Calculated properties

1. CoCuIn [I4mm]: r2SCAN electronic density of states near the Fermi level (within about 0.2 eV) 0.516 states/eV per atom, mean Fermi velocity ⟨v_F⟩ 3.729 10⁵ m/s
2. CoSn4 [P4/nbm]: HISS atomic volume 21.7 Å^3/atom
3. Pt₂PdTeSe₅ [Cm, no. 8]: MACE-MPA-0 (machine-learned potential) (remark: doubtful: it relaxed to a cell whose proportions differ from the given one's by over 8%) G_Hill 17.35 GPa, Young's modulus (Voigt–Reuss–Hill average) 46.18 GPa, Poisson's ratio (Hill) 0.331, longitudinal sound velocity v_l (polycrystalline) 2.906 km s⁻¹, aggregate shear-wave velocity V_S 1.462 km s⁻¹, Debye temperature from elastic constants 171.2 K
4. Ni₃Fe [P6₃/mmc, no. 194]: EAM (force field) atomic volume 10.4 Å^3/atom [expt.: Ni3Fe (Pm-3m): volume = 11.14 Å³/atom (diffraction)]
5. Rb₂CrCl₂Br₂ [I4/mmm, no. 139], ISPIN = 1: AM05 (remark: doubtful: it includes the strain energy of another functional's geometry) ΔE vs. ferromagnetic start 2052 meV per Cr atom
6. C₁₁H₁₃ClN₂O [P-1, no. 2]: B3PW91 computed smallest valence-to-conduction band gap at the same k-point 4.555 eV
7. ZnHgSSe [P3m1, no. 156], -4.5% isotropic strain within the (10-10) plane: r2SCAN atomic volume 23.3 Å^3/atom
8. AgBiSiSe₄ [I-4, no. 82]: r2SCAN heat of formation -0.33 eV atom⁻¹
9. GdCoPbSi₂ [Aem2, no. 39]: HISS electronic density of states near the Fermi level (within about 0.4 eV) 0.271 states/eV per atom, spin polarization near the Fermi level 0.78 %, maximum spin magnetic moment on a single atom 7.095 μB
10. C₁₆H₆S₆ [C2/c, no. 15]: HSE06+D3(BJ) electron band mass 2.95 m0
11. BaMn₂As₂ (barium manganese arsenide) [I4/mmm, no. 139], (100)-plane biaxial strain: +2%, cell clamped out of plane: PBEsol maximum spin magnetic moment on a single atom 3.309 μB, energy difference ΔE with respect to the unstrained lattice 6.335 meV atom⁻¹, avg. in-plane stress (+ = tension) 2.441 GPa [expt.: BaMn2As2 (I4/mmm): ordered moment = 3.88 μB (for Mn, at 10 K, by neutron diffraction, on a powder)]
12. FeIr₄In₃ [P4/mmm, no. 123], -2.4% isotropic strain within the (001) plane: PBEsol+DMFT largest screened d-shell local moment in the paramagnetic phase 2.815 μB, instantaneous d-shell moment (maximum over sites) 2.985 μB